Calculated properties

When a neutral native antimony interstitial (Sb$_{\mathrm{i}}$) in monoclinic Sb$_{6}$Se$_{2}$Te$_{7}$ (C2/m) (30 atoms per supercell, pure elements as reference) is calculated with PET-OMat-S+D3(BJ) (machine-learned potential), the E$_{f}$ is 1.53 eV.
When Nb2W3 (Fmmm) is calculated with DFT-r2SCAN, the density of electronic states g(E) within roughly 0.4 eV on either side of the Fermi level is 0.523 states/eV per atom.
We ran DFT-PBEsol on tetragonal AgAu (P4/mmm) and found that its B$_{0}$ is 147 GPa.
We ran DFT-PBE on the (100) surface of β-Ga$_{2}$O$_{3}$ (11.9 Å slab) and found that its electron affinity χ is 4.75 eV. Experiment gives it an electron affinity of 4 eV (single crystal, (100) face, photoemission spectroscopy).
When a substitutional vanadium impurity at the tungsten site (site 2 of 4) in monoclinic ordered WSe$_{1.25}$Te$_{0.75}$ (Pm) (on 1 of 8 sublattice sites) is calculated with rVV10, the substitution energy is -0.48 eV.
When the (001) surface of orthorhombic FeB (Cmcm) (8.9 Å slab) is calculated with DFT (LDA) (remark: doubtful: it includes the strain energy of another functional's geometry), the E$_{surf}$ is 3.72 J/m².
When the (0001) surface of C40 VSi$_{2}$ (P6$_{2}$22) (8.5 Å slab) is calculated with DFT-PBEsol, the density of electronic states g(E) within roughly 0.2 eV on either side of the Fermi level is 0.670 states/eV per atom, the spin polarization ratio near the Fermi energy is -5.04 % and the largest local magnetic moment (spin contribution) is 0.833 μ_B.
When alpha-MoB2 (P6/mmm) is calculated with SevenNet-0 (machine-learned potential), the average volume per atom is 8.9 Å^3/atom. As measured, it has a volume of 8.27 Å³/atom (diffraction).
We ran PET-MAD-S 1.6 (machine-learned potential) on the (100) surface of monoclinic Ag (C2/m) (10.3 Å slab) and found that its E$_{surf}$ is 1.10 J/m². In the lab, Ag (phase not stated) shows a mean surface energy of 1.12 J/m² (at melting point).
We ran SevenNet-0 (machine-learned potential) on a substitutional palladium impurity at the nickel site (Pd$_{\mathrm{Ni}}$) in orthorhombic NiCuZn$_{2}$ (Pmmm) (-2.4% biaxial strain in the (010) plane ({001} in the parent tetragonal cell), 1/8 doping) and found that its substitution energy is -0.45 eV.
When a sheet of NbSe2 (R-3m) (1 layer) is calculated with optB88-vdW, the cleaving energy is 0.42 J/m².
We ran DFT (LDA) on N substituting for C (site 3 of 6) in TiSiC2 (P3m1) (16.7% N) (remark: doubtful) and found that its total magnetic moment per cell is 0.000 μ_B and its largest local magnetic moment (spin contribution) is 0.000 μ_B.